{"compound": "orthorhombic TaNbHfN3", "space_group": "Amm2", "method": "SevenNet-0 (machine-learned potential)", "remark": "without LO-TO splitting", "highest Γ-point phonon frequency [cm-1]": 562}
{"compound": "tetragonal Ba2PbMoO6", "space_group": "P4/mmm", "method": "MACE-MPA-0 (machine-learned potential)", "remark": "without LO-TO splitting", "highest Γ-point phonon frequency [cm-1]": 552}
{"compound": "hexagonal close-packed Sn", "method": "GFN1-xTB (tight binding)", "volume per atom [A^3/atom]": 20.1, "experiment": "Sn (I41/amd): volume = 27.05 Å³/atom (diffraction)"}
{"compound": "monoclinic Co2AgCu", "space_group": "P2/m", "system": "+1.5% biaxial strain in the (001) plane", "method": "GGA-PBEsol", "volume per atom [A^3/atom]": 12.6}
{"compound": "orthorhombic Sn5C4Ge", "space_group": "Imm2", "method": "PET-OMat-S (machine-learned potential)", "K_0 [GPa]": 93}
{"compound": "triclinic Sn2SiGeSe8", "space_group": "P-1", "system": "at 4 GPa", "method": "PET-OMAD-S (machine-learned potential)", "volume per atom [A^3/atom]": 22.4}
{"compound": "WNbC2", "space_group": "R-3m", "method": "r²SCAN", "remark": "doubtful: it includes the strain energy of another functional's geometry", "formation energy [eV per atom]": -0.25}
{"compound": "cubic TaMo3", "space_group": "Pm-3m", "method": "EAM (force field)", "volume per atom [A^3/atom]": 17.3}
{"compound": "monoclinic SnSi3C2Ge2", "space_group": "Cm", "system": "+2% uniaxial strain along [001], other dimensions held", "method": "GFN1-xTB (tight binding)", "N(E) within ~0.2 eV of E_F [states/eV per atom]": 0.073, "energy relative to the unstrained structure [meV atom⁻¹]": 3.972, "σ (uniaxial, tension positive) [GPa]": 3.657}
{"compound": "tetragonal Ba3Ge2", "space_group": "P43212", "method": "HSE", "theoretical energy gap [eV]": 0.89}
{"compound": "LiIrAu", "space_group": "Imma", "method": "PET-OMat-S (machine-learned potential)", "softest optical mode frequency at q = 0 (negative if unstable) [cm-1]": 28.35}
{"compound": "wurtzite BeO", "space_group": "P63mc", "system": "+1% biaxial strain in the (0001) plane, other dimensions held", "method": "GGA-PBEsol", "static relative permittivity": 7.3, "experiment": "unstrained BeO (P63mc): static permittivity = 6.5 (298 K)"}
{"compound": "rhombohedral Mg2HfGeO6", "space_group": "R3", "method": "GGA-PBE", "theoretical energy gap [eV]": 3.98}
{"compound": "austenitic Ni2MnGa", "method": "r²SCAN", "magnetic moment per atom [Bohr magnetons per atom]": 1.16, "experiment": "saturation moment per atom = 1.04 μB"}
{"compound": "hexagonal Ba3SrNb2O9", "space_group": "P63/mmc", "system": "-0.75% biaxial strain in the (0001) plane", "method": "HSE06@PBE", "theoretical energy gap [eV]": 5.36}
{"compound": "rhombohedral Zn2SnSiO6", "space_group": "R3", "system": "+3% biaxial strain in the (0001) plane", "method": "GGA-PBE", "average electron effective mass [m0]": 0.22}
{"compound": "TeO2", "space_group": "P42/mnm", "method": "GGA-PBE", "single-crystal elastic constant C44 [GPa]": 48.45, "Voigt-Reuss-Hill Poisson ratio ν_VRH": 0.347, "experiment": "TeO2 (tetragonal, P41212): Poisson's ratio = 0.314 (298 K, Hill average from single-crystal constants, ultrasonic pulse)"}
{"compound": "Ti2Pt2S4Te3Se", "system": "sheet", "method": "WC", "remark": "doubtful", "E_vac − E_F [eV]": 4.60}
{"compound": "GeSi4C5", "space_group": "Cm", "system": "+4.5% biaxial strain in the (100) plane", "method": "GGA-PBEsol", "N(E) within ~0.2 eV of E_F [states/eV per atom]": 0.107, "energy relative to the unstrained structure [meV atom⁻¹]": 28.75, "avg. in-plane stress (+ = tension) [GPa]": 10.61}
{"compound": "rock-salt ZrN", "method": "GGA-PBEsol", "single-crystal elastic constant C44 [GPa]": 125.1, "Voigt-Reuss-Hill Poisson ratio ν_VRH": 0.249, "polycrystalline P-wave velocity [km/s]": 8.106, "transverse wave speed c_T in a polycrystalline solid [km/s]": 4.687, "Debye temperature from elastic wave velocities [K]": 680.5, "experiment": "C44 = 138 GPa (rock salt), Poisson's ratio = 0.25, Debye temperature = 515 K (B1, calorimetric, computed per mole of metal atoms, not per mole of all atoms, low-temperature specific heat)"}
{"compound": "double perovskite Ba2CoWO6", "method": "GGA-PBE", "magnetic moment per atom [Bohr magnetons per atom]": 0.30, "experiment": "saturation moment per atom = 0.21 μB (in a saturating field, 1.6 K, pulsed-field magnetization)"}
{"compound": "monoclinic Ga2O3", "space_group": "C2/c", "system": "on the lattice of Al2O3", "method": "GGA-PBEsol", "static relative permittivity": 7.3, "experiment": "unstrained Ga2O3 (C2/m): static permittivity = 10.2"}
{"compound": "K2CuCl4", "space_group": "P4/mmm", "method": "WC", "remark": "not the ground state", "largest local magnetic moment (spin contribution) [μ_B]": 0.480}
{"compound": "B20 RuSi", "method": "HSE06@PBE", "remark": "doubtful: the step to a band edge, which was taken from another method's bands, may not hold here", "theoretical energy gap [eV]": 0.34, "experiment": "band gap = 0.26 eV (electrical transport)"}
{"compound": "In4Se3S", "system": "sheet", "method": "GGA-PBEsol", "theoretical smallest direct gap [eV]": 1.821}
{"compound": "Zr4Al3C6", "space_group": "P63/mmc", "system": "+3% uniaxial strain along [0001]", "method": "MACE-MPA-0 (machine-learned potential)", "volume per atom [A^3/atom]": 12.7}
{"compound": "AlP2N3", "space_group": "C2/m", "method": "rev-vdW-DF2", "density [g/cc]": 2.960, "average nearest-neighbour interatomic distance [Å]": 1.719, "a-axis lattice constant [Å]": 13.68, "lattice constant b [Å]": 3.171, "cell length c [Å]": 8.012, "lattice angle β of the conventional cell [deg]": 122.2}
{"compound": "cubic ZrPtSi", "space_group": "F-43m", "method": "r²SCAN", "volume per atom [A^3/atom]": 19.0, "experiment": "ZrPtSi (Pnma): volume = 16.17 Å³/atom (295 K, diffraction)"}
{"compound": "cubic Rb2PbClF6", "space_group": "Fm-3m", "method": "r²SCAN", "density [g/cc]": 4.031, "average nearest-neighbour interatomic distance [Å]": 2.402, "a-axis lattice constant [Å]": 9.544, "⟨d_NN⟩ (Rb site, 12-fold coordination) [Å]": 3.388}
{"compound": "YSc4In2N7", "space_group": "Cm", "system": "+3.6% uniaxial strain along [010]", "method": "GGA-PBEsol", "maximum distance from In to its first-shell neighbors [Å]": 2.415, "⟨ε_⊥⟩ [%]": -0.722}
{"compound": "ScNbSe4", "space_group": "P-6m2", "system": "-2.4% biaxial strain in the (0001) plane", "method": "PBE+D3(BJ)", "(0001) out-of-plane strain [%]": 2.027}
{"compound": "cubic perovskite BaRuO3", "space_group": "Pm-3m", "method": "GGA-PBE", "N(E) within ~0.4 eV of E_F [states/eV per atom]": 0.533, "spin polarization near the Fermi level [%]": -4.90, "largest local magnetic moment (spin contribution) [μ_B]": 1.089}